Calculations on KClF₆ (R3̄, rhombohedral) (uniaxial strain ε = +2.25% along [112̄0]) with WC yield a theoretical energy gap of 3.33 eV. Calculations on Ag2InSn (Amm2) with hybrid DFT (HSE06) yield a theoretical energy gap of 0.00 eV. With SG4, we obtain for LaRh₂Zn₃ intermetallic (P6/mmm, hexagonal) a theoretical energy gap of 0.00 eV. Calculations on MoSbBi (I4/mmm) (at 2 GPa) with r²SCAN+D3(BJ) yield a theoretical energy gap of 0.00 eV. With hybrid DFT (HSE06), we obtain for Ca2RuH6 (Fm-3m) a theoretical energy gap of 3.93 eV. Calculations on TaGaF₆ (tantalum gallium fluoride) (Fm3̄m, cubic) with DFT (r2SCAN) yield a theoretical energy gap of 4.53 eV. With hybrid DFT (HSE06), we obtain for delafossite PtCoO₂ ((0001) in-plane biaxial strain of +2.4%) a theoretical energy gap of 0.00 eV. Measurements on unstrained PtCoO2 (delafossite 3R, R-3m) find a band gap of 0 eV (metallic, no gap). With HISS, we obtain for SrPtZn₂Si (strontium platinum zinc silicide) (I4mm, tetragonal) a theoretical energy gap of 0.00 eV. With GW (G0W0@r²SCAN), we obtain for hexagonal diamond Si (P63/mmc) (+3% biaxial strain in the (10-10) plane) a theoretical energy gap of 0.72 eV. Experimentally, unstrained Si (4-layer polytype, P63/mmc) has a band gap of 1.2 eV (optical transmission). With hybrid DFT (HSE06), we obtain for Rb2CsKAg4S4 (C2/m) a theoretical energy gap of 1.33 eV. Calculations on ordered PtS₀.₇₅Se₁.₂₅ (P3m1, trigonal) (under biaxial strain of +3% in the (0001) plane, other dimensions fixed) with rVV10 yield a theoretical energy gap of 0.00 eV. With hybrid DFT (HSE06), we obtain for Mg₂Hg₂Se₃Te (R3m, rhombohedral) a theoretical energy gap of 0.83 eV. Calculations on HfTaWMo intermetallic (Pm, monoclinic) with hybrid DFT (HSE06) yield a theoretical energy gap of 0.00 eV. Calculations on Sr2ZrSnO6 (Pm) with r²SCAN+rVV10 yield a theoretical energy gap of 3.31 eV. Calculations on AlAsO₄ (Cmcm, orthorhombic) (at the lattice parameters of AlPO₄) with DFT (r2SCAN) yield a theoretical energy gap of 4.26 eV. Calculations on Zr3RuAl3Sn2 (P-62m) with DFT (PBEsol) yield a theoretical energy gap of 0.00 eV. Calculations on Sr₂TeI₂ (P3̄m1, trigonal) ((0001) in-plane biaxial strain of +2%) with MS1 yield a theoretical energy gap of 3.31 eV. With TM, we obtain for MgCu2Zn (Cmmm) (on the lattice of MgPd2Zn) a theoretical energy gap of 0.00 eV. Calculations on GaAlInB₂N₅ (Cm, monoclinic) ((001) in-plane biaxial strain of -2.4%) with QSGW yield a theoretical energy gap of 3.87 eV. With hybrid DFT (HSE06), we obtain for Zn₃MoO₆ (zinc molybdenum oxide) (R3, rhombohedral) ((0001) in-plane biaxial strain of -1%) a theoretical energy gap of 3.20 eV. With hybrid DFT (HSE06), we obtain for B2 CoSi (uniaxial strain ε = +1% along [001]) a theoretical energy gap of 0.00 eV. With mTASK, we obtain for Cs₂SnHgBr₆ (cesium tin mercury bromide) (R3̄, rhombohedral) ((0001) in-plane biaxial strain of +3.6%) a theoretical energy gap of 0.80 eV. With vdW-DF-C09, we obtain for Sc₃MgO (scandium magnesium oxide) (Pm3̄m, cubic) (at the lattice parameters of Sc₃ZnO) a theoretical energy gap of 0.00 eV. Calculations on LaScGa₄ intermetallic (P6/mmm, hexagonal) with DFT-LDA yield a theoretical energy gap of 0.00 eV.